Computed values

BeCN2 in I-4m2 / TM (remark: doubtful) / hole mass (harmonic mean over directions) 0.760 m_e
CaRu2C2 in Fddd / MACE-MPA-0 (machine-learned potential) / volume 14 Å³/atom
Mg3V2O8 in Cmce, +0.5% biaxial strain in the (001) plane / r2SCAN / lattice constant a 6.061 Å / lattice constant b 11.49 Å / lattice constant c 8.262 Å / density 3.494 g/cm³ / mean distance to the nearest neighbour 1.789 Å / shortest distance from V to its first shell of neighbours 1.695 Å; vs experiment: Mg3V2O8 (orthorhombic, Cmce): a = 6.065, b = 11.442, c = 8.316 Å (powder XRD, on the paper's own axes); unstrained Mg3V2O8 (orthorhombic, Cmce): density 3.473 g/cm³ (calculated crystallographic density)
Ti2CoGa in F-43m / WC / density of states within about 0.2 eV of the Fermi level 0.872 states/eV per atom / mean Fermi velocity 1.488 10⁵ m/s / spin polarisation near the Fermi level 99.21 % / largest spin moment on one atom 1.192 μB
AgAl4 in C2/m, on the lattice of AgZn4 / PBEsol / mean distance to the nearest neighbour 2.684 Å / mean distance from the Al site to its 12 nearest neighbours 2.739 Å
NaAg4Br5 in I4/mmm / r2SCAN / volume 25 Å³/atom
Cu2InGaS4 in I-4 / PBEsol / volume 22 Å³/atom
Na2PbSe2 in P-3m1 / r2SCAN / volume 27 Å³/atom
Sc2Mn3Ir in R-3m / SevenNet-l3i5 (machine-learned potential) / volume 15 Å³/atom
FeGe2 in P4_2/mnm / PBE0 / calculated band gap 1.4 eV; vs experiment: FeGe2 (I4/mcm): band gap 0 eV (metallic, no gap)
1T-HfS2 in P-3m1 / r2SCANh / calculated band gap 1.9 eV; vs experiment: band gap 1.96 eV (n-type)
MoNiAl2 in Fm-3m, +3% biaxial strain in the (001) plane, other dimensions held / PBEsol (remark: doubtful) / energy relative to the unstrained cell 25.71 meV/atom